Simulation summary

## Ir₃SiO₈ (Immm)
MACE-MPA-0 (machine-learned potential) results
bulk elastic modulus: 256 GPa

## Zn₂PN₃ (Cmc2₁), -2.4% uniaxial strain along [100]
hybrid DFT (HSE06) results
largest P–ligand distance in the first coordination shell: 1.713 Å
average transverse strain: 0.599 %

## Ce4CuPt3In2 (Amm2)
MS1 results
density of states N(E) averaged over approximately E_F ± 0.2 eV: 1.509 states/eV per atom

## NiPt₂CoW₂ (P4mm)
DFT (PBEsol) results
lowest Γ-point phonon frequency excluding acoustic modes (imaginary reported as negative): 77.02 cm⁻¹

## B₇NP₆ (I4̄m2), +1.5% biaxial strain in the (001) plane
DFT (r2SCAN) results
volume per atom: 11 Å³/atom

## cubic CsPbBr3 (Pm-3m), +0.5% uniaxial strain along [110]
SCAN results
directional harmonic mean hole mass ⟨1/m_h*⟩⁻¹: 0.165 m_0
elastic strain energy: 0.036 meV atom⁻¹
uniaxial stress σ (positive in tension): 0.073 GPa
experiment: unstrained CsPbBr3 (Pnma): hole mass 0.26 m_e (angle-resolved photoelectron spectroscopy)

## Ag₃Cs₂FrSb₂ (R3̄m)
BEEF-vdW results
volume per atom: 41 Å³/atom

## Hf₄Sb₂AsP (P3̄m1)
DFT (PBEsol) results
density of states N(E) averaged over approximately E_F ± 0.2 eV: 0.216 states/eV per atom
Voigt–Reuss–Hill shear modulus: 68.49 GPa
E_Hill: 174.2 GPa
c11: 180.3 GPa
c12: 87.62 GPa
c13: 102.8 GPa

## GaZnTi (P6₃/mmc)
hybrid DFT (HSE06) results
density of states N(E) averaged over approximately E_F ± 0.2 eV: 0.348 states/eV per atom

## NbTaZnBa₃O₉ (P3m1), on the lattice of Sr3ZnTaNbO9
DD-PBE0 results
calculated lowest direct band-gap energy E_dir: 5.203 eV

## CoUP₂ (P4/nmm), +2% uniaxial strain along [001]
DFT (PBEsol) results
cell length a: 3.623 Å
length of lattice vector c: 9.263 Å
density ρ: 9.803 g/cm3
avg. NN distance r_NN: 2.459 Å
shortest U–neighbor distance in the first coordination shell: 2.804 Å
largest U–ligand distance in the first coordination shell: 3.047 Å

## Mg4ZrAg5 (P4/mmm), +1% biaxial strain in the (110) plane, other dimensions held
DFT-LDA results
density of states N(E) averaged over approximately E_F ± 0.2 eV: 0.491 states/eV per atom

## CoIr₉Ru₂ (P4/mmm), +1% biaxial strain in the (100) plane, other dimensions held
DFT (r2SCAN) results
remark: doubtful
largest atomic spin magnetic moment: 1.981 μB

## MnNi5Ga6 (Immm), -1% biaxial strain in the (001) plane
DFT (r2SCAN) results
remark: not the ground state; doubtful: it relaxed to a cell whose proportions differ from the given one's by over 8%
net magnetic moment μ: 0.3 μ_B/atom

## TaNbSi2 (R-3m)
PET-MAD-S 1.6 (machine-learned potential) results
c44: 122.9 GPa
Poisson's ratio (Hill): 0.314
v_L (polycrystal): 5.429 km s⁻¹
aggregate shear-wave velocity V_S: 2.828 km s⁻¹
Debye temperature derived from elastic moduli: 368.4 K

## Sb₄S₃Te₃ (Cm)
PET-OMat-S+D3(BJ) (machine-learned potential) results
volume per atom: 28 Å³/atom

## Ni3AgCu2Au2 (R3m)
SevenNet-0 (machine-learned potential) results
ΔE_f: 0.1 eV atom⁻¹

## C₁₂H₃₀I₄N₂ (C2/m), at 3 GPa
WC results
calculated bandgap energy: 1.5 eV

## NiHfSi₃ (P2/m)
HLE17 results
density of states N(E) averaged over approximately E_F ± 0.2 eV: 0.181 states/eV per atom

## Au₅Hf₃ (P4/mmm), on the lattice of Ti3Au5
DFT (PBEsol) results
reflectance at 589 nm: 45.99 %
RI at 589 nm: 3.220
extinction coefficient at 589 nm: 2.457
RI at 193 nm: 1.971
extinction coefficient at 193 nm: 2.593

## Au₄AgBa₂Sb₃ (P4̄m2)
DFT (PBEsol) results
density of states N(E) averaged over approximately E_F ± 0.2 eV: 0.277 states/eV per atom

## Sc₂LiNaS₄ (P3m1), -1.5% biaxial strain in the (0001) plane
DFT (r2SCAN) results
calculated lowest direct band-gap energy E_dir: 2.618 eV

## Al₂InC (P6₃/mmc), at 4 GPa
r2SCAN+rVV10 results
volume per atom: 14 Å³/atom

## Ni₂RhMo₇ (P3m1)
hybrid DFT (HSE06) results
ΔE_f: 0.3 eV atom⁻¹